As measured, KNbO3 (Amm2) has a static permittivity of 700 (293 K, approximate value). With DFT (PBE), we obtain for rhombohedral potassium niobium oxide (space group R3m, #160) a low-frequency dielectric constant of 27.5.
Calculations on Cs5RbCl6 (space group P-3m1) with DFT (PBEsol) yield a cell length a of 4.832 angstrom, a unit-cell edge length c of 23.72 angstrom, a D_calc of 3.333 g/cm3 and an average nearest-neighbor distance of 3.410 angstrom.
With PET-MAD-S 1.6 (machine-learned potential), we obtain for monoclinic Ge2Sn3SiN8 (space group Pm, #6) (biaxial ε∥ = -1.5%, (100) plane) a volume per atom of 13.9 Å³ per atom.
Calculations on CoCu (space group P-6m2) (+1.5% biaxial strain in the (10-10) plane) with LDA (VWN) yield a density of states N(E) averaged over approximately EF ± 0.2 eV of 1.133 states/eV per atom, a mean Fermi speed of 2.913 10⁵ m/s, a spin polarisation near the Fermi level of -67.46 % and a largest single-site spin moment (m_max) of 1.542 μB.
Calculations on tetragonal Al4Sb3Bi (space group P-4m2, #115) (lattice parameters set to Ga4Sb3Bi values) with PBE+D4 yield a calculated bandgap energy of 1.01 eV.
In experiments on unstrained ZnGeN2 (Pna21), the band gap is 3.3 eV (approximate value). Calculations on rhombohedral zinc germanium dinitride (space group R3m, #160) (biaxial ε∥ = -1.6%, (0001) plane) with PBEsol0 yield a calculated bandgap energy of 1.33 eV.
With DFT (PBEsol), we obtain for rhombohedral SnTiSi8C10 (space group R3m, #160) a bulk modulus B of 203 GPa.
Calculations on 1T-hafnium disulphide (space group P-3m1, #164) with PBE+D3(BJ) yield a volume per atom of 21.5 Å³ per atom.
In the lab, unstrained PbAs2S4 (Pnma) shows a volume of 23.16 Å³/atom (diffraction). Calculations on PbAs2S4 (space group Pnma) (-0.75% uniaxial strain along [001]) with PET-MAD-S 1.6 (machine-learned potential) yield a volume per atom of 23.8 Å³ per atom.
With RPBE, we obtain for trigonal ordered In0.5Ga0.5As (space group P3m1, #156) a volume per atom of 27.5 Å³ per atom.
With rev-vdW-DF2, we obtain for monoclinic ordered W0.5Mo0.5O2 (space group Cm, #8) (at 4 GPa) a volume per atom of 10.8 Å³ per atom.
Calculations on hexagonal barium manganese trioxide (space group P63mc, #186) (AFM stacking of FM (10-10) layers) with DFT (PBEsol) yield a magnetic moment per atom of 0.00 Bohr magnetons per atom.